DFT results

zinc-blende ZnSe (space group F-43m) by WC → K0 67 GPa [experimental value: bulk modulus 61.8 GPa]
high-pressure uranium trioxide, [100], [010] shear strain component = +3.6% by DFT-HSE06 → calculated min. direct gap 3.835 eV [experimental value: unstrained UO3 (P21): band gap 2.17 eV (experimental value quoted from Idriss)]
Cr3Cu (space group Cmmm) by DFT-HSE06 → calculated bandgap energy 0.00 eV
cubic Laves phase TaCo2 by EAM (force field) → polycrystalline longitudinal sound velocity 4.741 km s⁻¹, speed of sound (shear waves, polycrystal) 2.356 km s⁻¹, elastic-constant Debye temperature TD 334.6 K